DFT results

Within DFT (LDA), S5 Se3 V1 W3 [No. 156] is found to have a density of states within about 0.4 eV of the Fermi level of 0.237 states/eV per atom, a spin polarisation near the Fermi level of -5.22 % and a largest spin moment on one atom of 0.515 μB.

F1 Ga1 Mn1 O5 Sr2 [No. 47] was studied in PW91+U (remark: not the ground state), where its magnetic moment equals 0.31 μB per atom.

Al4 Ti3 W9 [No. 5] (biaxially strained by +1.6% in the (001) plane, cell otherwise fixed) was studied in MACE-MPA-0 (machine-learned potential), where its energy relative to the unstrained cell equals 13.42 meV/atom and its mean in-plane stress, positive in tension equals 8.238 GPa.

Pt [Fm-3m] (at 4 GPa) was studied in PET-OMAD-S (machine-learned potential), where its volume equals 14.8 Å³ per atom. Measurements on Pt (Fm-3m) at ambient pressure find a volume of 15.08 Å³/atom (diffraction).

Within DFT-r2SCAN, Nb2 O9 Pb3 Zr1 [No. 65] (biaxially strained by +2.4% in the (001) plane, cell otherwise fixed) is found to have a density of states within about 0.4 eV of the Fermi level of 0.329 states/eV per atom, an energy relative to the unstrained cell of 20.47 meV/atom and a mean in-plane stress, positive in tension of 9.229 GPa.

Within LAK, B4 In1 P5 [No. 8] is found to have a calculated band gap of 0.25 eV.

Within DFT-r2SCAN, Al6 As6 Ga1 P1 [No. 8] is found to have a calculated band gap of 1.76 eV.

Mg2CdZn3O6 [Cm] (-0.5% biaxial strain in the (001) plane) was studied in DFT-PBEsol, where its electron effective mass equals 0.19 electron masses.

Within MACE-MPA-0 (machine-learned potential), As1 Ga1 In2 P2 [No. 156] is found to have a shear modulus (Hill average) of 27.15 GPa, a Young's modulus (Hill average) of 71.21 GPa, an elastic constant C11 of 103.8 GPa, an elastic constant C12 of 44.59 GPa, an elastic constant C13 of 37.81 GPa and an elastic constant C33 of 118.2 GPa.

zincblende gallium monoarsenide [No. 216] was studied in PBE0, where its calculated band gap equals 1.94 eV. When it is measured, the band gap is 1.43 eV (bulk).

diindium trioxide [No. 12] was studied in DFT-r2SCAN, where its calculated band gap equals 1.19 eV. In the lab, In2O3 (Ia-3) shows a band gap of 2.8 eV (indirect).

Ge1 Sb2 Se4 [No. 119] was studied in MACE-MPA-0 (machine-learned potential), where its lowest optical phonon at the zone centre (negative if imaginary) equals -105.1 cm⁻¹.

Within DFT-PBE, Mo1 O9 Re1 W1 [No. 10] is found to have a calculated band gap of 0.00 eV.

Mg1 O2 Zn1 [No. 156] was studied in DFT-PBE (remark: doubtful: it includes the strain energy of another functional's geometry), where its formation energy equals -1.98 eV per atom.

Within DFT-PBEsol, Ge1 O4 Si1 [No. 65] (under uniaxial strain of +3% in the [100] direction, other dimensions fixed) is found to have an electron effective mass of 0.31 electron masses.

Within MACE-MPA-0 (machine-learned potential), Cd2 Te3 Zn1 [No. 44] (uniaxially strained by -0.75% along [001]) is found to have a lowest optical phonon at the zone centre (negative if imaginary) of 36.24 cm⁻¹.